compound & symmetry & functional & remark & calculated band gap [eV] & observed \\
\hline
AgGaO2 & Pna21 & DFT-HSE06 & - & 1.86 & band gap = 2.19 eV (powder) \\
Bi2SnS4 & R-3m & HSE06+D3 & - & 0.91 & Bi2SnS4 (hexagonal): band gap = 0.54 eV \\
TiVB$_{2}$ & No. 38 & DFT-r2SCAN & - & 0.00 & - \\
MgSn$_{2}$Te$_{3}$ & No. 164 & r2SCAN+rVV10 & without spin-orbit coupling & 0.00 & - \\